According to PBE+D3(BJ), magnesium oxide (MgO) (space group Fm-3m) (+3% shear strain between [001] and [110]) has an orientationally averaged effective hole mass (harmonic average) of 0.884 m0, a strain energy per atom of 3.810 meV per atom and a shear component of the stress tensor of 4.352 GPa.
At the rSCAN level, AlBPSb (space group P3m1) shows an orientationally averaged effective hole mass (harmonic average) of 0.270 m0.
At the DFT-LDA level, zinc-blende BeS (+0.8% uniaxial strain along [111]) shows an orientationally averaged effective hole mass (harmonic average) of 0.457 m0, a strain energy per atom of 0.534 meV per atom and a uniaxial stress σ (positive in tension) of 1.589 GPa.
At the DFT (PBEsol) level, AlB<sub>2</sub>N<sub>2</sub>P (space group I-4m2) (-1.2% biaxial strain in the (001) plane) shows an orientationally averaged effective hole mass (harmonic average) of 0.355 m0, a Hill-averaged shear modulus G<sub>H</sub> of 169.1 GPa, a Young's modulus E in the Hill approximation of 407.5 GPa, an elastic modulus C<sub>11</sub> of 497.0 GPa and an elastic modulus C<sub>12</sub> of 39.30 GPa.
At the GFN1-xTB (tight binding) level, 3C-SiC (+1% uniaxial strain along [110]) shows an orientationally averaged effective hole mass (harmonic average) of 0.724 m0, a strain energy per atom of 1.221 meV per atom and a uniaxial stress σ (positive in tension) of 3.464 GPa. Experiment gives unstrained SiC (3C, F-43m) a hole mass of 0.45 m_e.
At the DFT (PBEsol) level, HfSiC<sub>2</sub> (space group P3m1) (+1% uniaxial strain along [1-100]) (remark: doubtful) shows an orientationally averaged effective hole mass (harmonic average) of 1.104 m0.
At the r2SCAN+rVV10 level, aluminum scandium indium nitride (AlScIn<sub>2</sub>N<sub>4</sub>) (space group I-4m2) shows an orientationally averaged effective hole mass (harmonic average) of 0.834 m0.
According to DFT-LDA, zinc telluride (ZnTe) (space group F-43m) (-0.5% biaxial strain in the (001) plane) has an orientationally averaged effective hole mass (harmonic average) of 0.182 m0, a strain energy per atom of 0.316 meV per atom and a mean in-plane stress σ<sub>∥</sub> (positive = tensile) of -0.369 GPa. When unstrained ZnTe (F-43m) is measured, the hole mass is 0.6 m_e (300 K).
According to DFT (PBEsol), cubic perovskite CsHgF3 (space group Pm-3m) (at 2.5 GPa) (remark: doubtful) has an orientationally averaged effective hole mass (harmonic average) of 0.799 m0.
According to DFT (PBE), zinc-blende MgTe has an orientationally averaged effective hole mass (harmonic average) of 0.419 m0.
According to PBEsol+D3, potassium gold oxide (K<sub>3</sub>AuO) (space group Pm-3m) (-0.5% biaxial strain in the (001) plane) (remark: doubtful) has an orientationally averaged effective hole mass (harmonic average) of 1.797 m0.
At the r2SCAN+D4 level, indium aluminum nitride (In<sub>2</sub>AlN<sub>3</sub>) (space group Imm2) (on the lattice of Ga2AlN3) shows an orientationally averaged effective hole mass (harmonic average) of 0.474 m0.
According to DFT (PBEsol), TiPdSn intermetallic (space group F-43m) (on the lattice of HfPdSn) has an orientationally averaged effective hole mass (harmonic average) of 0.950 m0.
According to DFT (PBEsol), strontium selenide (SrSe) (space group Fm-3m) (on the lattice of CaSe) has an orientationally averaged effective hole mass (harmonic average) of 0.354 m0.
According to r2SCAN meta-GGA, matlockite-type CaFCl (+3% biaxial strain in the (001) plane, other dimensions held) (remark: doubtful) has an orientationally averaged effective hole mass (harmonic average) of 6.649 m0.
According to DFT (PBEsol), lithium silver chloride (LiAg<sub>3</sub>Cl<sub>4</sub>) (space group Pm-3m) has an orientationally averaged effective hole mass (harmonic average) of 0.692 m0, a Hill-averaged shear modulus G<sub>H</sub> of 10.24 GPa, a Young's modulus E in the Hill approximation of 28.82 GPa, a maximum zone-centre vibrational frequency of the computational cell of 198.5 cm^-1, an energy of mixing ΔE<sub>mix</sub> (reference states: AgCl and LiCl, both in space group Fm-3m) of 16.02 meV per atom and a Poisson's ratio (Hill) of 0.407.
According to DFT (PBEsol), Sn<sub>3</sub>SiC<sub>4</sub> (space group P-43m) has an orientationally averaged effective hole mass (harmonic average) of 0.499 m0, a Hill-averaged shear modulus G<sub>H</sub> of 101.9 GPa, a Young's modulus E in the Hill approximation of 250.5 GPa, a maximum zone-centre vibrational frequency of the computational cell of 691.3 cm^-1, an energy of mixing ΔE<sub>mix</sub> (reference states: SiC and SnC, both in space group F-43m) of 61.16 meV per atom and a Poisson's ratio (Hill) of 0.229.
According to DFT (PBEsol), lithium antimonide (Li<sub>3</sub>Sb) (space group Fm-3m) (-0.8% biaxial strain in the (001) plane) has an orientationally averaged effective hole mass (harmonic average) of 0.276 m0, a strain energy per atom of 0.283 meV per atom and a mean in-plane stress σ<sub>∥</sub> (positive = tensile) of -0.354 GPa.
At the DFT (PBEsol) level, B<sub>2</sub>AsSb (space group R3m) (at 4 GPa) shows an orientationally averaged effective hole mass (harmonic average) of 0.226 m0.
At the DFT-LDA level, Al<sub>3</sub>P<sub>2</sub>As (space group P3m1) shows an orientationally averaged effective hole mass (harmonic average) of 0.308 m0.
At the PW91 level, antifluorite Na<sub>2</sub>S (space group Fm-3m) (remark: doubtful) shows an orientationally averaged effective hole mass (harmonic average) of 0.924 m0.
At the r2SCAN meta-GGA level, BN (space group P-6m2) (-1.5% biaxial strain in the (0001) plane) (remark: doubtful) shows an orientationally averaged effective hole mass (harmonic average) of 0.928 m0.
According to RPBE, SnSiO4 (space group I-4) (on the lattice of GeSiO4) (remark: doubtful) has an orientationally averaged effective hole mass (harmonic average) of 3.210 m0.
At the DFT (PBE) level, GeSi3 (space group P3m1) shows an orientationally averaged effective hole mass (harmonic average) of 0.206 m0.
At the r2SCAN+D3(BJ) level, cubic ZnSe (+0.75% biaxial strain in the (001) plane) shows an orientationally averaged effective hole mass (harmonic average) of 0.278 m0, a strain energy per atom of 0.715 meV per atom and a mean in-plane stress σ<sub>∥</sub> (positive = tensile) of 0.623 GPa. In the lab, unstrained ZnSe (zincblende, F-43m) shows a hole mass of 0.6 m_e (300 K).
At the DFT (PBE) level, barium strontium chloride (BaSrCl<sub>4</sub>) (space group P4/mmm) shows an orientationally averaged effective hole mass (harmonic average) of 1.196 m0 and an energy of mixing ΔE<sub>mix</sub> (reference states: SrCl<sub>2</sub> and BaCl<sub>2</sub>, both in space group Fm-3m) of 7.947 meV per atom.
At the DFT (PBEsol) level, B1 LiF (at 3 GPa) (remark: doubtful) shows an orientationally averaged effective hole mass (harmonic average) of 2.278 m0.
At the r2SCAN meta-GGA level, cubic SrF2 (space group Fm-3m) (+1.5% biaxial strain in the (110) plane) (remark: doubtful) shows an orientationally averaged effective hole mass (harmonic average) of 2.271 m0.
According to PBE+D3(BJ), BAsO4 (space group I-4) (on the lattice of BPO4) (remark: doubtful) has an orientationally averaged effective hole mass (harmonic average) of 2.322 m0.
According to r2SCAN+rVV10, GaAl<sub>2</sub>SbP<sub>2</sub> (space group P3m1) (remark: doubtful: the gap is so narrow that the bands may be inverted) has an orientationally averaged effective hole mass (harmonic average) of 0.253 m0.
At the PW91 level, rock-salt BaS (space group Fm-3m) (+0.5% biaxial strain in the (001) plane) shows an orientationally averaged effective hole mass (harmonic average) of 0.600 m0.
According to r2SCAN meta-GGA, hexagonal ZnS (-3% biaxial strain in the (11-20) plane, other dimensions held) has an orientationally averaged effective hole mass (harmonic average) of 0.458 m0. As measured, unstrained ZnS (P63mc) has a hole mass of 0.49 m_e (in the basal plane, top).